Simulation summary

With DFT (LDA), we obtain for RbIBr2 in R-3m, rhombohedral a lowest optical phonon at the zone centre (negative if imaginary) of 51.63 cm⁻¹.
Calculations on A-type Y2O3 in P-3m1 (+3.6% shear strain between [0001] and [11-20]) with DFT-PBEsol yield a static dielectric constant of 19.6. In experiments on Y2O3 (Ia-3), the static permittivity is 15 (gate dielectric).
Calculations on Pd3TeSe5 in P3m1 with r2SCAN+D3(BJ) yield a formation energy of -0.32 eV per atom.
With DFT-PBEsol, we obtain for FrLiHgSe2 in I-4m2, tetragonal (remark: doubtful) a static dielectric constant of 14.1.
With DFT-HSE06, we obtain for Cs2Ag2HfS4 in C222, orthorhombic a theoretical band gap of 2.99 eV.
Calculations on Ca3GeO in Imma, orthorhombic (+1.5% biaxial strain in the (001) plane) with r2SCAN+D3(BJ) yield an energy relative to the unstrained cell of 4.245 meV/atom and a mean in-plane stress, positive in tension of 2.157 GPa.
Calculations on cubic Laves phase NbCr2 (+1% biaxial strain in the (001) plane) with MACE-MPA-0 (machine-learned potential) (remark: without LO-TO splitting) yield a highest zone-center phonon frequency of 298 cm⁻¹.
Calculations on Ag2Zn2TeO6 in C2/m with MACE-MPA-0+D3(BJ) (machine-learned potential) (remark: without LO-TO splitting) yield a highest zone-center phonon frequency of 623 cm⁻¹.
With DFT-PBEsol, we obtain for Y2BiSbTe6 in Pm a volume of 31.4 Å³ per atom.
Calculations on Al2O3 in Cmc21 (+3% biaxial strain in the (001) plane) with DFT-r2SCAN yield a lowest optical phonon at the zone centre (negative if imaginary) of 180.7 cm⁻¹, a mean lattice thermal conductivity at 300 K of 44.43 W/(m K) and a mean lattice thermal conductivity at 300 K with a single isotope of each element of 44.52 W/(m K). In experiments on unstrained Al2O3 (α, R-3c), the thermal conductivity is 36 W/(m K) (298 K, dense).
Calculations on ScBi3Se4Te2 in Cm, monoclinic with r2SCAN+D3(BJ) yield a volume of 30.0 Å³ per atom.
Calculations on TaRh2Ga in I4/mmm, tetragonal with HISS yield a volume of 14.4 Å³ per atom.
With DFT-HSE06, we obtain for MgZr3 in I4/mmm (-1.5% biaxial strain in the (001) plane) (remark: doubtful: the average over energy may be far from the value at the Fermi level itself, and can even change the other way) a density of states within about 0.2 eV of the Fermi level of 0.601 states/eV per atom.
Calculations on Ge2SeTe in R3m (+3% biaxial strain in the (0001) plane) with DFT (LDA) yield an energy relative to the unstrained cell of 12.62 meV/atom and a mean in-plane stress, positive in tension of 2.603 GPa.
With DFT-PBEsol, we obtain for AgAlTe2 in P-4m2, tetragonal a volume of 29.9 Å³ per atom. As measured, AgAlTe2 (I-42d) has a volume of 29.31 Å³/atom (diffraction).
Calculations on KLa2F7 in Cmmm, orthorhombic with ωB97X yield a theoretical band gap of 12.55 eV.
Calculations on 4H-SnS2 in P63mc, hexagonal (at 2 GPa) with r2SCAN+D3(BJ) yield a change in volume of -5.484 %.
Calculations on AlNbO4 in F-43m, cubic with DFT-PBEsol yield a Poisson's ratio (Hill average) of 0.401, a longitudinal speed of sound in a polycrystal of 7.585 km/s, a transverse speed of sound in a polycrystal of 3.088 km/s and an elastic Debye temperature of 362.6 K.
Calculations on VWNbRu in F-43m, cubic with OFR2 (remark: doubtful) yield a mean Fermi velocity of 2.729 10⁵ m/s.
With DFT-PBEsol, we obtain for Ca2Al4Se3S5 in P1, triclinic a mean electronic relative permittivity of 5.598 and a long-wavelength refractive index (mean over directions) of 2.366.
Calculations on CoNiCuSn2 in P3m1, trigonal (+2% biaxial strain in the (11-20) plane, other dimensions held) with CHGNet 0.3.0 (machine-learned potential) yield a lowest optical phonon at the zone centre (negative if imaginary) of 61.21 cm⁻¹.
With GAM, we obtain for AlSF in P4/nmm a volume of 14.8 Å³ per atom.
Calculations on Y2ScZn3 in P4/mmm with r2SCAN+SOC yield a volume of 21.2 Å³ per atom.
Calculations on Sn3Si2 in Imm2, orthorhombic with PET-OMAD-S (machine-learned potential) yield a lowest optical phonon at the zone centre (negative if imaginary) of 31.01 cm⁻¹.
With SevenNet-l3i5 (machine-learned potential), we obtain for V3Au2 in I4/mmm (remark: doubtful: it relaxed to a cell whose proportions differ from the given one's by over 8%) a volume of 15.3 Å³ per atom.
Calculations on InGaZnO4 in R3m (-0.5% biaxial strain in the (10-10) plane) with DFT-r2SCAN yield an energy relative to the unstrained cell of 0.490 meV/atom and a mean in-plane stress, positive in tension of -1.236 GPa.
With CAM-B3LYP, we obtain for Ca2AgAuO4 in C2/m, monoclinic a volume of 13.9 Å³ per atom.
With PBE0, we obtain for Ruddlesden-Popper Ba2ZrO4 in I4/mmm, tetragonal a theoretical band gap of 5.36 eV.
With DFT-r2SCAN, we obtain for MgB2GeO6 in R-3 (remark: without LO-TO splitting) a highest zone-center phonon frequency of 1251 cm⁻¹.
With DFT-PBEsol, we obtain for AuAlS2 in C2/c, monoclinic (+0.75% biaxial strain in the (001) plane) (remark: doubtful) a static dielectric constant of 13.1.
With PBEsol+D3(BJ), we obtain for alpha-HgS (+3% biaxial strain in the (0001) plane, other dimensions held) a theoretical smallest direct gap of 1.598 eV. Experimentally, unstrained HgS (P3121) has a band gap of 2.1 eV (red form).
With MS0, we obtain for Li2PbGeSeS3 in Cm, monoclinic a mean electron effective mass of 0.44 electron masses.